Compound & Symmetry & Functional & Result & expt. \\
\hline
baddeleyite-type TiO2 & P2_1/c & r²SCAN & hole mass (at 12° from the normal to the bc plane) 1.0 m_e; hole mass (along b) 2.2 m_e; hole mass (at 12° from c) 2.4 m_e & TiO2 (anatase, I41/amd): hole mass 0.8 m_e \\
KNbO3 & Pm-3m & r²SCAN & mean electron mass 0.46 m_e & - \\
Heusler Co2TiAl & Fm-3m & r²SCAN & energy of formation -0.60 eV/atom & formation enthalpy -220 kJ/mol (powder, 298 K, high-temperature direct synthesis calorimetry) \\
langasite Ba3Co3(TeO6)(PO4)2 & - & r²SCAN+U shifted to the HSE06 gap & refractive index at long wavelengths 1.78; electronic permittivity 3.17; refractive index at 589 nm 1.81; birefringence at long wavelengths 0.027; birefringence at 589 nm 0.031; Abbe number 43 & - \\